First-principles data

hafnium disulfide (P63/mmc, No. 194) by r2SCAN+D3(BJ) -> formation energy per atom -1.65 eV/atom
tolbachite (CuCl2) (C2/m) by PET-OMat-S (machine-learned potential) (remark: doubtful: it includes the strain energy of another functional's geometry) -> formation energy per atom -0.68 eV/atom [observed: formation enthalpy -220.1 kJ/mol (298 K)]
Au2Ag9Mn (P4/mmm, No. 123) by PET-OMat-S (machine-learned potential) -> formation energy per atom 0.01 eV/atom
Al5N3O3 (Pmm2) by GGA-PBEsol -> formation energy per atom -2.13 eV/atom
Y4ZrN5 (I4/m) by r²SCAN -> formation energy per atom -2.03 eV/atom
PbSiOSe2 (P212121, No. 19) by HSE -> formation energy per atom -1.22 eV/atom
strontium oxide (P63/mmc, No. 194) by N12 -> formation energy per atom -2.56 eV/atom [observed: SrO (Fm-3m): formation enthalpy -592 kJ/mol (298 K, Kubaschewski thermochemical tables)]
AgNaIn2Te4 (I-42m) by PET-OMat-S+D3(BJ) (machine-learned potential) -> formation energy per atom -0.33 eV/atom
Ir7NiGe4 (C2/m) by SevenNet-l3i5 (machine-learned potential) -> formation energy per atom -0.13 eV/atom
Sc4AsS4 (I4/m, No. 87) by r²SCAN -> formation energy per atom -2.02 eV/atom
PbCsSb (P63mc, No. 186) by optPBE-vdW -> formation energy per atom -0.38 eV/atom
InZnSbSe (R3m, No. 160) by SevenNet-l3i5 (machine-learned potential) -> formation energy per atom -0.34 eV/atom